Calculated properties

compound	space group	system	experiment	theory	remark	result
monoclinic Ga3Sr3Zn8	#12	neutral boron interstitial (B_i), 28-site supercell, all Δμ = 0 relative to the elemental phases	-	DFT (r2SCAN)	-	formation energy E_f 0.3 eV
Zr2Zn3Al3	Pmmm	Ti substituting for Zr, 1 in 8	-	MACE-MPA-0 (machine-learned potential)	-	ΔE_sub 0.5 eV
FeNi5	P4/mmm	-	-	DFT-PBEsol	-	K0 220 GPa
Co2V2O7	C2/m	(110) surface, 9.8 Å film	-	BEEF-vdW	doubtful: it includes the strain energy of another functional's geometry	specific surface energy 0.4 J/m²
MoTe2	P-6m2	sheet, 3 layers	-	DFT (LDA)	-	hole effective mass (harmonic mean over directions) 9.327 m₀
Cs2GeF2BrCl3	Fmm2	-	-	DFT-PBEsol	-	average electron effective mass 0.69 m₀
hexagonal CuNiSb2Sr2	#187	cobalt atom occupying a nickel lattice site (CoNi), 1 in every 4 substituted	-	DFT-PBEsol	doubtful	ΔE_sub 0.9 eV
tetragonal AgAuZr4 (110)	#123	4.6-Å-thick slab	-	PET-MAD-S 1.6 (machine-learned potential)	-	specific surface energy 1.7 J/m²
Rb2LiAlH6	P-3m1	neutral O interstitial, 60-atom cell, from the pure elements	-	DFT-PBEsol	-	formation energy E_f -3.7 eV
cubic ordered Mg0.75Hg0.25Se	#215	thallium atom occupying a mercury lattice site (TlHg), 1 in every 4 substituted	-	DFT (r2SCAN)	-	theoretical widest band gap in the vicinity of the Fermi level 1.069 eV; theoretical HOMO-LUMO gap 0.000 eV
tetragonal ordered Rb2Al0.5In2.5	#107	-	-	PBEsol+D3(BJ)	doubtful: it includes the strain energy of another functional's geometry	ΔE_mix vs. I4/mmm Rb2In3 and I4/mmm Rb2Al3 27.97 meV atom⁻¹
monoclinic F2H3K5 (010)	#12	7.7-Å-thick slab	-	PBEsol+D3	-	specific surface energy 0.5 J/m²
monoclinic calcium tin oxide	#14	neutral missing calcium atom (VCa), 40-site supercell	undoped CaSnO3 (orthorhombic perovskite, Pnma): band gap = 4.4 eV	hybrid DFT (HSE06)	-	theoretical widest band gap in the vicinity of the Fermi level 2.415 eV; theoretical HOMO-LUMO gap 0.409 eV; total spin magnetic moment of the cell 2 μ_B; maximum atom-resolved spin moment 0.673 μ_B
rhombohedral IrSrZn2	#160	yttrium atom occupying a strontium lattice site (YSr), 1 in every 8 substituted	-	DFT (r2SCAN)	-	ΔE_sub -0.5 eV
triclinic Hf2N3Zr2	#2	neutral missing nitrogen atom (VN) (next to 3 Hf and 3 Zr), 28-site supercell	-	DFT (r2SCAN)	-	mean outward relaxation of the nearest neighbours around the defect 0.031 Å; maximum change in position of a host atom 0.061 Å
monoclinic CuLaPdSn2 (010)	#11	8.9-Å-thick slab	-	DFT (r2SCAN)	-	electronic density of states near the Fermi level (within about 0.2 eV) 0.597 states/eV per atom
B8 magnesium telluride	-	rhodium atom occupying a magnesium lattice site (RhMg), 1 in every 18 substituted	-	MACE-MPA-0 (machine-learned potential)	-	ΔE_sub 2.0 eV
tetragonal CeGe2Ir2 (100)	#129	8.4-Å-thick slab	-	SOGGA	-	magnetic moment 0.0 μB per atom
monoclinic O2S2SnSr2 (010)	#12	9.5-Å-thick slab	-	DFT-PBEsol	-	ionisation energy 3.7 eV
SrNi3Ge2	P63/mmc	(10-10) surface, 6.9 Å film	-	SevenNet-0 (machine-learned potential)	-	specific surface energy 1.3 J/m²
alpha-arsenic(III) telluride	-	molybdenum atom occupying an arsenic lattice site (MoAs) (6-fold site), doped with 12.5% molybdenum	-	r²SCAN+rVV10	-	a 14.48 Å; length of lattice vector b 4.037 Å; c lattice constant 9.972 Å; average distance from the impurity site to the 6 nearest atoms 2.809 Å; ΔV/V (per-atom volumes) -1.013 %
orthorhombic AuCsSe3U (110)	#63	8.0-Å-thick slab	-	r²SCAN+SOC	-	maximum atom-resolved spin moment 2.072 μ_B; maximum absolute local orbital moment 1.122 μ_B
monoclinic Mg2Pb5S5Se2	#8	chlorine atom occupying a sulfur lattice site (ClS) (site 5 of 5), 1 in every 15 substituted	-	PET-OMat-S (machine-learned potential)	-	ΔE_sub -0.8 eV
quadruple perovskite Cu3Fe4O12Sr	-	neutral missing iron atom (VFe), 40-site supercell, all Δμ = 0 relative to the elemental phases	-	DFT-PBEsol	doubtful	formation energy E_f 4.2 eV
tetragonal CaCu2O2	#141	cobalt atom occupying a copper lattice site (CoCu), doped with 12.5% cobalt	-	mBJ	-	total spin magnetic moment of the cell 2 μ_B; maximum atom-resolved spin moment 1.940 μ_B
orthorhombic Rh4RuV3	#38	titanium atom occupying a vanadium lattice site (Ti_V) (site 1 of 3), 1 in every 12 substituted	-	DFT (r2SCAN)	doubtful: the cells may be in different spin or electronic states, so their differences needn't come from the stated change	ΔE_sub -1.1 eV
Ta14AuS2	R-3	Te substituting for S, 1 in 4	-	DFT (r2SCAN)	-	a 7.485 Å; c lattice constant 18.54 Å; average distance from the impurity site to the 6 nearest atoms 2.669 Å; ΔV/V (per-atom volumes) 2.119 %
tetragonal Al3CuNi4 (110)	#123	4.1-Å-thick slab	-	DFT (r2SCAN)	-	specific surface energy 1.8 J/m²
Co3Ti	-	thin film exposing the (0001) face, thickness: approx. 8 Å	-	DFT (LDA)	-	magnetic moment 0.7 μB per atom
monoclinic Se4SnV	#12	isolated sheet, 1-layer slab	-	r²SCAN+D3(BJ)	-	magnetic moment 0.2 μB per atom
orthorhombic As4BGa7Sb4	#38	sulfur atom occupying an arsenic lattice site (SAs) (site 1 of 3), 1 in every 8 substituted	-	OFR2	doubtful: it includes the strain energy of another functional's geometry	ΔE_sub 0.3 eV
wolframite-type MgMoO4	P2/c	-	MgMoO4 (C2/m): optical gap = 4.97 eV (the energy at which the edge's Urbach tails converge, from 100 to 500 K, by optical absorption, on a single crystal)	DD-RSH-CAM	-	theoretical Eg 4.9 eV